| formula | space group | system | theory | remark | top optical phonon [cm-1] | observed |
|---|---|---|---|---|---|---|
| Rh$_4$Bi$_4$Se$_3$S | R3, No. 146 | +1.6% uniaxial strain along [11-20] | PET-OMAD-S (machine-learned potential) | without LO-TO splitting | 286 | - |
| Al$_7$P$_2$As$_3$N$_2$ | R3m, No. 160 | - | DFT (PBEsol) | without LO-TO splitting | 682 | - |
| ZrTiNi6 | Cmmm | - | r2SCAN meta-GGA | without LO-TO splitting | 263 | - |
| tin titanium oxide (SnTiO$_3$) | P2$_1$/m, No. 11 | - | DFT (PBEsol) | without LO-TO splitting | 768 | SnTiO3 (R-3): highest zone-centre phonon = 706 cm⁻¹ (powder, 300 K, Raman) |
| RuNi intermetallic | R$\bar{3}$m, No. 166 | - | DFT (PBEsol) | without LO-TO splitting | 249 | - |
| MgCu4Al | F-43m | on the lattice of MgCu4In | HSE06 hybrid DFT | without LO-TO splitting | 288 | - |
| Ag2Al | Cmc21 | - | DFT (PBEsol) | without LO-TO splitting | 271 | - |
| gamma-CuTi-type TiAg | - | +2.4% uniaxial strain along [110], other dimensions held | EAM (force field) | without LO-TO splitting | 250 | - |
| Ti$_2$Ni$_3$Al intermetallic | P4/mmm, No. 123 | on the lattice of Ti2Ru3Al | HSE06 hybrid DFT | without LO-TO splitting | 268 | - |
| strontium platinum gold nitride (Sr$_2$PtAuN) | P4/mmm, No. 123 | - | DFT (PBEsol) | without LO-TO splitting | 817 | - |
| Cd$_2$SiO$_4$ | C2/m, No. 12 | - | r2SCAN meta-GGA | without LO-TO splitting | 790 | - |
| Hf$_2$MoIn intermetallic | P4/mmm, No. 123 | - | HSE06 hybrid DFT | without LO-TO splitting | 206 | - |
| Cs$_2$SCl$_4$IBr | I4mm, No. 107 | - | r2SCAN meta-GGA | without LO-TO splitting | 317 | - |
| magnesium cadmium selenide (MgCd$_2$Se$_3$) | Cmc2$_1$, No. 36 | - | PET-OMAD-S (machine-learned potential) | without LO-TO splitting | 273 | - |
| beryllium magnesium tin arsenide (BeMgSn$_2$As$_4$) | I$\bar{4}$2m, No. 121 | - | rVV10 | without LO-TO splitting | 465 | - |
| Ni$_2$Ga$_2$Al intermetallic | P$\bar{3}$m1, No. 164 | +1% biaxial strain in the (0001) plane | PET-OMAD-S (machine-learned potential) | without LO-TO splitting | 340 | - |
| hafnium vanadium carbide (HfV$_2$C$_2$) | R$\bar{3}$m, No. 166 | - | DFT (PBEsol) | without LO-TO splitting | 634 | - |
| Ni2STe | P-4m2 | - | DFT (PBEsol) | without LO-TO splitting | 434 | - |
| In$_5$AlSb$_3$As$_3$ | P3m1, No. 156 | - | DFT (PBEsol) | without LO-TO splitting | 333 | - |
| calcium rhodium indium silicide (CaRh$_2$InSi) | I4mm, No. 107 | at 5 GPa | DFT (PBEsol) | without LO-TO splitting | 400 | - |
| Ca$_2$CdBi$_2$ intermetallic | Cmc2$_1$, No. 36 | - | DFT (PBEsol) | without LO-TO splitting | 219 | - |
| magnesium lanthanum nickel antimonide (MgLaNi$_2$Sb$_2$) | P$\bar{3}$m1, No. 164 | on the lattice of MgLaNi2As2 | DFT (PBEsol) | without LO-TO splitting | 341 | - |
| NbAu2 | Immm | - | r2SCAN meta-GGA | without LO-TO splitting | 170 | - |
| Rb$_2$CdF$_2$I$_2$ | I4/mmm, No. 139 | - | r2SCAN+D3(BJ) | without LO-TO splitting | 212 | - |
| PbGeSi4 | P3m1 | - | r2SCAN meta-GGA | without LO-TO splitting | 483 | - |
| PbClI | P3m1 | on the lattice of CaClI | r2SCAN+rVV10 | without LO-TO splitting | 173 | - |
| barium scandium gold telluride (BaScAuTe$_3$) | Cmcm, No. 63 | - | MACE-MPA-0 (machine-learned potential) | without LO-TO splitting | 182 | - |
| Hf$_2$TiS$_5$Se | Cm, No. 8 | - | r2SCAN+D3(BJ) | without LO-TO splitting | 344 | - |
| CdHg$_2$Se$_2$Te | Imm2, No. 44 | - | DFT (PBEsol) | without LO-TO splitting | 179 | - |
| B20 NiSi | - | -2.4% uniaxial strain along [001] | DFT (PBEsol) | without LO-TO splitting | 395 | NiSi (Pnma): highest zone-centre phonon = 398 cm⁻¹ (film, Raman scattering at room temperature) |
| TiRh$_7$ intermetallic | Fm$\bar{3}$m, No. 225 | +3% biaxial strain in the (001) plane, other dimensions held | r2SCAN meta-GGA | without LO-TO splitting | 223 | - |
| Sr$_3$BN$_3$ | P4/mmm, No. 123 | - | PET-MAD-S 1.6 (machine-learned potential) | without LO-TO splitting | 1654 | - |